Computed values

| Formula | Space group | Case | Method | Remark | Result | measured |
|---|---|---|---|---|---|---|
| CuAu7 | Fm-3m | neutral nitrogen at an interstitial site (N_i), 32-atom simulation cell | optB88-vdW | - | electronic DOS in a window of about ±0.4 eV centered on the Fermi energy 0.348 states/eV per atom | - |
| LiCaSn | P-6m2 | - | rev-vdW-DF2 | - | electronic DOS in a window of about ±0.4 eV centered on the Fermi energy 0.461 states/eV per atom | - |
| CSi3 | C2/m | - | revTPSS | - | electronic DOS in a window of about ±0.4 eV centered on the Fermi energy 0.144 states/eV per atom | - |
| ScTaPt2Ga2 | Pmc21 | neutral platinum vacancy (V_Pt) (4-fold site), 24-atom simulation cell | r2SCAN | - | electronic DOS in a window of about ±0.4 eV centered on the Fermi energy 0.524 states/eV per atom | - |
| TiRuIr2O8 | Cmm2 | neutral iridium vacancy (V_Ir) (site 2 of 2), 24-atom simulation cell | PBE | - | electronic DOS in a window of about ±0.4 eV centered on the Fermi energy 0.579 states/eV per atom | - |
| TiSn2Se6 | R-3 | neutral titanium-on-tin antisite (Ti_Sn), 36-atom simulation cell | optB88-vdW | - | electronic DOS in a window of about ±0.4 eV centered on the Fermi energy 0.417 states/eV per atom | - |
| ordered Hf0.2Zr0.8Se2 | R-3m | - | PBE | - | electronic DOS in a window of about ±0.4 eV centered on the Fermi energy 0.331 states/eV per atom | - |
| ordered Al0.5Ga0.5As | P4/mmm | silicon substitutional on aluminum (Si_Al), 1 in every 8 substituted | RPBE | - | electronic DOS in a window of about ±0.4 eV centered on the Fermi energy 0.458 states/eV per atom | - |
| PbCdSnTe3 | P3m1 | neutral Sn-on-Te antisite (next to 3 Pb and 3 Sn), 24-atom cell | LDA | - | electronic DOS in a window of about ±0.4 eV centered on the Fermi energy 0.331 states/eV per atom | - |
| ordered Ta0.5Nb0.5C | R-3m | neutral niobium-on-tantalum antisite (Nb_Ta), 28-atom simulation cell | PBEsol | - | electronic DOS in a window of about ±0.4 eV centered on the Fermi energy 0.329 states/eV per atom | - |
| C14 Laves phase TiFe2 | P63/mmc | - | PBE | doubtful | electronic DOS in a window of about ±0.4 eV centered on the Fermi energy 1.136 states/eV per atom; spin polarization around the Fermi energy -8.34 %; largest local magnetic moment (spin contribution) 1.671 μB | ordered moment 1.4 μB (for Fe, the largest, on the 6h site, at 4 K) |
| Be12Pt | I4/mmm | neutral beryllium vacancy (V_Be) (site 1 of 3), 52-atom simulation cell | PBE | - | electronic DOS in a window of about ±0.4 eV centered on the Fermi energy 0.147 states/eV per atom | - |
| TiSnTaS6 | P3m1 | neutral titanium vacancy (V_Ti), 36-atom simulation cell | PBE+D3(BJ) | - | electronic DOS in a window of about ±0.4 eV centered on the Fermi energy 0.394 states/eV per atom | - |
| HfTaS2Te2 | - | nanosheet | PBE | doubtful | electronic DOS in a window of about ±0.4 eV centered on the Fermi energy 0.436 states/eV per atom | - |
| SnSi4C2Ge3 | Cm | - | GFN1-xTB (tight binding) | - | electronic DOS in a window of about ±0.4 eV centered on the Fermi energy 0.065 states/eV per atom | - |
| TiV3O8 | C2/m | - | PBEsol | - | electronic DOS in a window of about ±0.4 eV centered on the Fermi energy 0.504 states/eV per atom; spin polarization around the Fermi energy 78.74 %; largest local magnetic moment (spin contribution) 0.769 μB | - |
| Hf6CN5 | P-3m1 | sulfur substitutional on nitrogen (S_N) (site 1 of 3), 1 in every 15 substituted | PBEsol | - | electronic DOS in a window of about ±0.4 eV centered on the Fermi energy 0.268 states/eV per atom | - |
| D023 ZrAl3 | I4/mmm | Pb substituting for Al (site 1 of 3), 1 in 30 | r2SCAN | - | electronic DOS in a window of about ±0.4 eV centered on the Fermi energy 0.258 states/eV per atom | - |
| HfZrTi2N4 | P-1 | bismuth substitutional on titanium (Bi_Ti), 1 in every 8 substituted | r2SCAN+SOC | - | electronic DOS in a window of about ±0.4 eV centered on the Fermi energy 0.368 states/eV per atom | - |
| WSiC2 | P63mc | - | r2SCAN+D3(BJ)-ATM+SOC | - | electronic DOS in a window of about ±0.4 eV centered on the Fermi energy 0.408 states/eV per atom | - |
| Al2Fe2Co | C2/m | - | PBE | - | electronic DOS in a window of about ±0.4 eV centered on the Fermi energy 0.719 states/eV per atom; spin polarization around the Fermi energy -36.26 %; largest local magnetic moment (spin contribution) 2.240 μB | - |
| NiAuAg6In4 | Cm | - | PBEsol | - | electronic DOS in a window of about ±0.4 eV centered on the Fermi energy 0.350 states/eV per atom; ΔH_mix relative to NiAg3In2 (Pm) and AuAg3In2 (Pm) 0.208 meV per atom | - |
| A15 Nb3Ge | Pm-3n | arsenic substitutional on germanium (As_Ge), 1 in every 8 substituted | r2SCAN | doubtful: the average over energy may be far from the value at the Fermi level itself, and can even change the other way | electronic DOS in a window of about ±0.4 eV centered on the Fermi energy 0.995 states/eV per atom | - |
| TaNbVN3 | P3m1 | - | revPBE | - | electronic DOS in a window of about ±0.4 eV centered on the Fermi energy 0.145 states/eV per atom | - |